First-principles data

cubic NbO₃Sr by r²SCAN -> E_f -3.10 eV per atom
KSbP2S6 (P21) by a photodiode's simulation (drift-diffusion, with HSE06's gap and carriers and r2SCAN+rVV10's spectrum) -> product of 3 dB bandwidth and QE 0.00 GHz
nordenskiöldine (B₂CaO₆Sn) by r²SCAN -> a-axis lattice thermal conductivity at 300 K (r2SCAN, phonon BTE) 12.92 W/m·K, lattice contribution to the thermal conductivity along b at 300 K (Boltzmann transport, r2SCAN meta-GGA) 12.92 W/m·K, c-axis phonon thermal conductivity κ_ph at T = 300 K (Boltzmann transport equation, r²SCAN meta-GGA) 7.66 W/m·K, phonon mean free path at 50% cumulative lattice thermal conductivity at 300 K (BTE, r2SCAN) 54.1 nm, isotropic average of the lattice thermal conductivity tensor at 300 K without isotopic disorder (phonon Boltzmann equation, r2SCAN meta-GGA) 11.48 W/m·K, four-phonon (4ph) share of scattering among the phonons responsible for heat transport at 300 K from the Peierls–Boltzmann equation in r2SCAN 4.1 %
CeHf7O16 (P1), (010) surface by r²SCAN -> surface energy 1.30 J m⁻²
Ag₂F₇Zr (C2/c), (310) facet by r2SCAN+rVV10 -> surface energy 0.67 J m⁻²
BaY2ZnO5 (Pnma), no spin by r2SCAN+U -> mass density 6.14 g/cm^3
Ga₆LaPd (P4/mmm) by r2SCAN, with independent particles -> imaginary part of the film's refractive index at 193 nm 2.07, Re(ñ) of the film at 193 nm 1.01
GaP by HSE -> phonon thermal conductivity along a at 300 K from the BTE with HSE06 force constants 106.38 W/m·K, b-axis lattice thermal conductivity at 300 K (HSE06, phonon BTE) 106.38 W/m·K, HSE06 κ_ph(300 K) along the crystallographic c axis from the Peierls–Boltzmann equation 106.38 W/m·K, Λ_50 at 300 K (phonon BTE, HSE06) 798.1 nm, directionally averaged lattice thermal conductivity κ_L of the isotopically pure crystal at 300 K from the HSE06 phonon BTE 118.26 W/m·K, relative weight of the four-phonon channel in the scattering of phonons that carry heat, from HSE06-based Boltzmann transport at 300 K 15.4 %; vs experiment: thermal conductivity 77 W/(m K) (zincblende, 298 K), thermal conductivity 110 W/(m K) (300 K)
H₇Na₃Ru (P4₂/mnm), (101) facet by r²SCAN -> ionization potential (IP) 4.19 eV
N₆ScTi₅ (C2/m) by r²SCAN -> E_f -1.98 eV per atom
ZrTe5 (Cmcm) by rev-vdW-DF2 -> E_f -0.48 eV per atom
Cu₂GeHgS₃Te (Cm), (001) facet by r²SCAN -> surface energy 0.31 J m⁻²
InS₃Sb (Pnma) by r2SCAN+rVV10 -> E_f -0.56 eV per atom
CdGeO3 ilmenite (R-3) by HSE -> phonon thermal conductivity along a at 300 K from the BTE with HSE06 force constants 9.12 W/m·K, b-axis lattice thermal conductivity at 300 K (HSE06, phonon BTE) 9.12 W/m·K, HSE06 κ_ph(300 K) along the crystallographic c axis from the Peierls–Boltzmann equation 6.56 W/m·K, Λ_50 at 300 K (phonon BTE, HSE06) 48.5 nm, directionally averaged lattice thermal conductivity κ_L of the isotopically pure crystal at 300 K from the HSE06 phonon BTE 8.39 W/m·K, relative weight of the four-phonon channel in the scattering of phonons that carry heat, from HSE06-based Boltzmann transport at 300 K 6.9 %
GeN₂Ti₄ (Cmcm) by r²SCAN -> r2SCAN superconducting coherence length in the clean limit 3063 nm, clean-limit London penetration depth (r2SCAN) 78 nm, twice the first moment of the Eliashberg function α²F(ω) in r2SCAN 496 meV², logarithmic average phonon frequency ω_log in r2SCAN 30.8 meV, clean-limit depairing current density 0.55 MA/cm²
CuAu-ordered Ga₀.₅Al₀.₅N by a thermal average over PBEsol's bands (fitted to HSE06's) -> HSE06 conductivity effective mass of electrons 0.284 mₑ